First-principles data

With DFT (r2SCAN), we obtain for CaScSe$_2$ (R$\bar{3}$m, #166) an E$_{form}$ of -2.0 eV/atom.
With MACE-MPA-0 (machine-learned potential), we obtain for CaRu2Ge2 (I4/mmm) an E$_{form}$ of -0.5 eV/atom.
Calculations on Sc$_2$NbZn (P4/mmm, #123) with r²SCAN+rVV10 (remark: doubtful: it includes the strain energy of another functional's geometry) yield an E$_{form}$ of -0.1 eV/atom.
With r²SCAN+SOC, we obtain for Zn$_4$Pt$_2$InAl (P$\bar{6}$m2, #187) an E$_{form}$ of -0.4 eV/atom.
Calculations on Cs8AsPI2 (C2/m) with DFT (LDA) (remark: doubtful: it includes the strain energy of another functional's geometry) yield an E$_{form}$ of -0.8 eV/atom.
Calculations on CdHg$_4$STe$_4$ (Imm2, #44) with LAK (remark: doubtful: it includes the strain energy of another functional's geometry) yield an E$_{form}$ of -0.1 eV/atom.
With PET-OMat-S (machine-learned potential), we obtain for NbCu$_2$ (Immm, #71) (remark: doubtful: it relaxed to a cell whose proportions differ from the given one's by over 8%) an E$_{form}$ of 0.1 eV/atom.
With PET-MAD-S 1.6 (machine-learned potential), we obtain for MgZrIrIn (F$\bar{4}$3m, #216) an E$_{form}$ of -0.5 eV/atom.
With hybrid DFT (HSE06), we obtain for VCrPt$_4$ (Pmmm, #47) (remark: doubtful) an E$_{form}$ of -0.5 eV/atom.
With PET-OMat-S (machine-learned potential), we obtain for In$_2$Al$_2$P$_3$Sb (Cm, #8) an E$_{form}$ of -0.3 eV/atom.
Calculations on Sb$_4$SSe$_3$Te$_2$ (R3m, #160) with MACE-MPA-0+D3(BJ) (machine-learned potential) yield an E$_{form}$ of -0.2 eV/atom.
Calculations on ScSe (P$\bar{6}$m2, #187) with vdW-DF-cx yield an E$_{form}$ of -1.6 eV/atom.
With DFT (r2SCAN), we obtain for Sc3Bi2S (Immm) an E$_{form}$ of -1.2 eV/atom.
With PET-OMAD-S (machine-learned potential), we obtain for TlInBr$_3$ (R3, #146) an E$_{form}$ of -0.9 eV/atom.
Calculations on Cd$_2$HgBe$_2$Se$_5$ (R3m, #160) with vdW-DF-cx (remark: doubtful: it includes the strain energy of another functional's geometry) yield an E$_{form}$ of -0.5 eV/atom.
Calculations on Be2Sn2P3Sb (C2) with hybrid DFT (HSE06) yield an E$_{form}$ of -0.2 eV/atom.
With DFT-PBEsol, we obtain for ScNbO$_4$ (I4$_1$/a, #88) an E$_{form}$ of -3.1 eV/atom.
With PBEsol+D3(BJ), we obtain for CdZnTe2 (R3m) an E$_{form}$ of -0.3 eV/atom.
Calculations on SrCd2O3 (Immm) with AM05 (remark: doubtful: it includes the strain energy of another functional's geometry) yield an E$_{form}$ of -1.5 eV/atom.
With DFT (r2SCAN), we obtain for KMg$_2$BO$_3$Br$_2$ (R32, #155) an E$_{form}$ of -2.5 eV/atom.
Measurements on MoTe2 (P21/m) find a formation enthalpy of -84 kJ/mol, or -0.2902 eV/atom (powder, 298.15 K, quoted from O'Hare and Hope). Calculations on 1T-MoTe2 (P-3m1) with BEEF-vdW yield an E$_{form}$ of -0.1 eV/atom.
Calculations on K$_3$NbS$_4$ (I$\bar{4}$3m, #217) with DFT (r2SCAN) yield an E$_{form}$ of -1.4 eV/atom.
When TaB2 (P6/mmm) is measured, the formation enthalpy is -50.2 kcal/mol, or -0.726 eV/atom. With hybrid DFT (HSE06), we obtain for AlB2-type TaB2 (P6/mmm) an E$_{form}$ of -0.7 eV/atom.
With optB88-vdW, we obtain for Sr$_2$YSbO$_6$ (C2/m, #12) an E$_{form}$ of -3.1 eV/atom.
With r²SCAN+rVV10, we obtain for Nb$_2$PtAu (I4/mmm, #139) an E$_{form}$ of -0.4 eV/atom.
Calculations on BeCd$_3$S$_2$Se$_2$ (R3m, #160) with PET-OMAD-S (machine-learned potential) yield an E$_{form}$ of -0.6 eV/atom.
Calculations on Hf$_2$InN (P6$_3$/mmc, #194) with r²SCAN+rVV10 yield an E$_{form}$ of -1.2 eV/atom.
With MACE-MPA-0 (machine-learned potential), we obtain for Pt2CuAl (Pmmm) an E$_{form}$ of -0.7 eV/atom.
Calculations on TaV$_5$Rh$_2$ (P$\bar{4}$m2, #115) with OFR2 (remark: doubtful: it includes the strain energy of another functional's geometry) yield an E$_{form}$ of -0.3 eV/atom.
Calculations on Hg$_2$SeTe (I$\bar{4}$2d, #122) with PET-OMat-S+D3(BJ) (machine-learned potential) yield an E$_{form}$ of -0.1 eV/atom.
With DFT-PBEsol, we obtain for Ca$_2$FeCo$_3$Si$_4$ (C222, #21) an E$_{form}$ of -0.6 eV/atom.
With DFT-PBEsol, we obtain for Ga$_4$As$_2$BiP (I$\bar{4}$, #82) an E$_{form}$ of -0.2 eV/atom.